Computed values

Compound, Symmetry, measured, Functional, Shear modulus [GPa], Young's modulus [GPa]
MnAl2Si, P63/mmc, -, DFT-r2SCAN, 85, 210
ZrHf2Si2, "Pmc2_1, #26", -, DFT-r2SCAN, 103, 250
Ni5Fe7, "P4/mmm, #123", -, DFT-r2SCAN, 58, 159
zinc-blende InSb, F-43m, "shear modulus 22.1 GPa (isotropic average of measured elastic constants), Young's modulus 61.9 GPa (zincblende, isotropic polycrystal average)", DFT-r2SCAN, 22.5, 57.6
Rh3FeSr6O12, "R32, #155", -, r2SCAN+U, 66, 169
Al3NiZr2, "R-3m, #166", -, DFT-r2SCAN, 95, 230
Ga9Ag2Er3, "Immm, #71", -, DFT-r2SCAN, 35.2, 93
ordered Mg0.5Cd0.5S, "P-4m2, #115", -, r2SCAN+rVV10, 18, 50
AlV3O9, C2/c, -, DFT-r2SCAN, 35, 85
K2B2S7, "C2/c, #15", -, DFT-r2SCAN, 11, 27
V2Mn3O8, "Cmce, #64", -, r2SCAN+U, 50, 132
chalcopyrite InLiSe2, -, -, DFT-r2SCAN, 15, 39